We ran DFT-PBEsol on tetragonal TiNb$_{3}$W$_{2}$Al$_{2}$ in No. 107 and found that its longitudinal sound velocity v$_{l}$ (polycrystalline) is 5.566 km/s, its polycrystalline shear wave velocity is 2.981 km/s and its Debye temperature from elastic constants is 390.5 K.
When orthorhombic CoCu$_{7}$ in No. 69 is calculated with DFT-PBEsol, the longitudinal sound velocity v$_{l}$ (polycrystalline) is 5.275 km/s, the polycrystalline shear wave velocity is 2.631 km/s and the Debye temperature from elastic constants is 392.8 K.
When HfTaPt10 in C2/m is calculated with DFT-PBEsol, the longitudinal sound velocity v$_{l}$ (polycrystalline) is 4.387 km/s, the polycrystalline shear wave velocity is 2.152 km/s and the Debye temperature from elastic constants is 288.9 K.
When cubic RhAu$_{3}$ in No. 221 is calculated with DFT-PBEsol, the longitudinal sound velocity v$_{l}$ (polycrystalline) is 3.685 km/s, the polycrystalline shear wave velocity is 1.364 km/s and the Debye temperature from elastic constants is 182.7 K.
We ran DFT-r2SCAN on La6Ga2NO in Fm-3m and found that its longitudinal sound velocity v$_{l}$ (polycrystalline) is 4.430 km/s, its polycrystalline shear wave velocity is 2.547 km/s and its Debye temperature from elastic constants is 286.1 K.
When cubic VCr$_{3}$ in No. 225 is calculated with PET-OMAD-S (machine-learned potential), the longitudinal sound velocity v$_{l}$ (polycrystalline) is 6.581 km/s, the polycrystalline shear wave velocity is 3.088 km/s and the Debye temperature from elastic constants is 458.8 K.
We ran DFT-PBEsol on monoclinic Ca$_{3}$Hf$_{2}$ZrSb$_{6}$ in No. 8 and found that its longitudinal sound velocity v$_{l}$ (polycrystalline) is 3.774 km/s, its polycrystalline shear wave velocity is 1.978 km/s and its Debye temperature from elastic constants is 218.5 K.
We ran DFT (LDA) on orthorhombic SnSi$_{5}$C$_{6}$ in No. 25 and found that its longitudinal sound velocity v$_{l}$ (polycrystalline) is 10.21 km/s, its polycrystalline shear wave velocity is 6.329 km/s and its Debye temperature from elastic constants is 935.5 K.
We ran SevenNet-0 (machine-learned potential) on cubic V$_{3}$P in No. 223 and found that its longitudinal sound velocity v$_{l}$ (polycrystalline) is 6.616 km/s, its polycrystalline shear wave velocity is 3.013 km/s and its Debye temperature from elastic constants is 435.5 K.
We ran DFT-PBEsol on tetragonal Ti$_{4}$Al$_{3}$Ag in No. 139 and found that its longitudinal sound velocity v$_{l}$ (polycrystalline) is 6.392 km/s, its polycrystalline shear wave velocity is 3.460 km/s and its Debye temperature from elastic constants is 457.2 K.
We ran SevenNet-l3i5 (machine-learned potential) on HfIrCo4 in F-43m and found that its longitudinal sound velocity v$_{l}$ (polycrystalline) is 4.694 km/s, its polycrystalline shear wave velocity is 2.412 km/s and its Debye temperature from elastic constants is 342.3 K.
We ran DFT-PBEsol on Y3AlC in Pm-3m and found that its longitudinal sound velocity v$_{l}$ (polycrystalline) is 6.168 km/s, its polycrystalline shear wave velocity is 3.826 km/s and its Debye temperature from elastic constants is 443.9 K.
We ran DFT-PBEsol on Si2GeP4 in Imma and found that its longitudinal sound velocity v$_{l}$ (polycrystalline) is 6.221 km/s, its polycrystalline shear wave velocity is 2.588 km/s and its Debye temperature from elastic constants is 335.6 K.
When monoclinic Hf$_{5}$ZrC$_{2}$ in No. 12 is calculated with DFT-PBEsol, the longitudinal sound velocity v$_{l}$ (polycrystalline) is 4.082 km/s, the polycrystalline shear wave velocity is 1.910 km/s and the Debye temperature from elastic constants is 244.8 K.
We ran DFT-HSE06 on tetragonal VCrNi$_{8}$ in No. 83 and found that its longitudinal sound velocity v$_{l}$ (polycrystalline) is 6.245 km/s, its polycrystalline shear wave velocity is 3.109 km/s and its Debye temperature from elastic constants is 473.0 K.
We ran DFT-PBEsol on monoclinic ScHfZr$_{3}$ in No. 8 and found that its longitudinal sound velocity v$_{l}$ (polycrystalline) is 4.301 km/s, its polycrystalline shear wave velocity is 2.211 km/s and its Debye temperature from elastic constants is 262.5 K.
We ran DFT-PBEsol on tetragonal Ba$_{2}$MgS$_{2}$BrCl in No. 107 and found that its longitudinal sound velocity v$_{l}$ (polycrystalline) is 3.940 km/s, its polycrystalline shear wave velocity is 2.070 km/s and its Debye temperature from elastic constants is 227.9 K.
When Al5BiAs2Se3 in Pmm2 is calculated with DFT-PBEsol, the longitudinal sound velocity v$_{l}$ (polycrystalline) is 4.096 km/s, the polycrystalline shear wave velocity is 2.243 km/s and the Debye temperature from elastic constants is 253.2 K.
We ran PET-MAD-S 1.6 (machine-learned potential) on monoclinic Sn$_{2}$SiN$_{4}$ in No. 11 and found that its longitudinal sound velocity v$_{l}$ (polycrystalline) is 6.465 km/s, its polycrystalline shear wave velocity is 2.993 km/s and its Debye temperature from elastic constants is 412.1 K.
We ran DFT-PBEsol on AuAlSeS in P-1 and found that its longitudinal sound velocity v$_{l}$ (polycrystalline) is 4.095 km/s, its polycrystalline shear wave velocity is 2.142 km/s and its Debye temperature from elastic constants is 262.6 K.
We ran SevenNet-l3i5 (machine-learned potential) on cubic Ag$_{3}$PSe$_{4}$ in No. 215 and found that its longitudinal sound velocity v$_{l}$ (polycrystalline) is 3.156 km/s, its polycrystalline shear wave velocity is 1.336 km/s and its Debye temperature from elastic constants is 151.5 K.
We ran PET-OMAD-S (machine-learned potential) on cubic Bi$_{2}$Pd in No. 225 and found that its longitudinal sound velocity v$_{l}$ (polycrystalline) is 3.013 km/s, its polycrystalline shear wave velocity is 1.301 km/s and its Debye temperature from elastic constants is 148.0 K. In the lab, Bi2Pd (I4/mmm) shows a Debye temperature of 136 K (calorimetric, low-temperature specific heat).
When HfTiGe in Ima2 is calculated with DFT-PBEsol, the longitudinal sound velocity v$_{l}$ (polycrystalline) is 5.318 km/s, the polycrystalline shear wave velocity is 3.195 km/s and the Debye temperature from elastic constants is 406.3 K.
We ran PET-MAD-S 1.6 (machine-learned potential) on cubic SrAu$_{2}$ in No. 227 and found that its longitudinal sound velocity v$_{l}$ (polycrystalline) is 2.720 km/s, its polycrystalline shear wave velocity is 1.077 km/s and its Debye temperature from elastic constants is 128.0 K.